RuFe5Pt2 (Cmmm), +1.5% shear strain between [100] and [010] by GGA-PBE => density of states N(E) averaged over approximately EF ± 0.2 eV 1.357 states/eV per atom, spin polarisation near the Fermi level -4.56 %, largest on-site spin moment 2.708 Bohr magnetons, E_strained − E_unstrained 1.033 meV per atom, σ_shear 1.664 GPa
Ni3Ag2CuSn2 (Pm), +1.5% biaxial strain in the (010) plane by r²SCAN => volume 15.0 Å3/atom
alpha-cobalt metal (P63/mmc), +2% uniaxial strain along [0001], other dimensions held by EAM (force field) => E_strained − E_unstrained 4.563 meV per atom, uniaxial stress (tension positive) 6.287 GPa
Ge2N2O (Cmc21), +2% biaxial strain in the (001) plane by GGA-PBE => electron effective mass m* 0.30 m_0
LaAg2 (P6/mmm), on the lattice of LaZn2 by LDA (remark: without LO-TO splitting) => highest optical phonon frequency at Γ 213 cm^-1
ordered Hf0.5Zr0.5Cl4 (P2), at 2 GPa by PBE+D3(BJ) => calculated band gap 3.34 eV
RuPdSi4 (P4/mmm) by PET-OMat-S (machine-learned potential) => K0 147 GPa
ordered MnCoSi0.5Ge0.5 (Pmc21) by GGA-PBE => largest on-site spin moment 3.090 Bohr magnetons
ReMo3S8 (P-6m2) by PBE+D3(BJ) => volume 17.1 Å3/atom
HfTi3Si8 (Amm2) by PET-OMat-S (machine-learned potential) => GH 88.49 GPa, Young's modulus (Voigt–Reuss–Hill average) 215.9 GPa
LiRhAl2 (Fm-3m) by PET-OMAD-S (machine-learned potential) => ΔHf -0.70 eV per atom
ordered W0.5Mo0.5N (P3m1), -2% biaxial strain in the (10-10) plane by revPBE (remark: doubtful) => average electron speed at the Fermi level 3.266 10⁵ m/s, E_strained − E_unstrained 11.38 meV per atom
SrO (strontium monoxide) (P4/nmm) by PBE+D3(BJ) => lowest optical phonon frequency at Γ (imaginary shown as negative) 132.6 cm^-1
fluorite-type SiO2 (Fm-3m) by GGA-PBEsol => calculated minimum direct band gap 1.893 eV; vs measured: SiO2 (P42/mnm): optical gap = 8.75 eV (single crystal, 290 K, optical absorption threshold)
Hf3Mo3C2N4 (P3m1) by optB86b-vdW => volume 11.1 Å3/atom
PbAl2ZrO6 (R32) by SevenNet-0 (machine-learned potential) => volume 10.7 Å3/atom
tetragonal lead(II) titanate (P4mm), +1.6% uniaxial strain along [110] by GGA-PBEsol => E_strained − E_unstrained 1.869 meV per atom, uniaxial stress (tension positive) 2.909 GPa
Ti3Ru2Al3 (Pmm2), -0.8% uniaxial strain along [100] by GGA-PBE => net spin moment 0.06 μB/atom
TiHfCN (R3m) by r²SCAN => volume 11.0 Å3/atom
CdCuO2 (R3m), +1% uniaxial strain along [0001] by LDA => net spin moment 0.00 μB/atom
ordered TlCl0.5Br0.5 (P4/mmm) by PET-OMAD-S (machine-learned potential) => volume 33.5 Å3/atom
TlBiSe2 (R-3m), -1% biaxial strain in the (0001) plane by GGA-PBEsol => lattice parameter along the a axis 4.195 Å, lattice constant c 22.33 Å, density ρ 8.362 g/cm^3, average nearest-neighbour interatomic distance 2.999 Å, minimum first-shell distance around Se 2.940 Å, first-shell Se bond distance (max.) 3.176 Å; vs measured: unstrained TlBiSe2 (R-3m): a = 4.25 Å (X-ray diffraction)
ordered Hf0.25Zr0.75S2 (Amm2) by GGA-PBEsol => calculated minimum direct band gap 0.840 eV
Cu7In3 (C2) by PW91 => calculated band gap 0.00 eV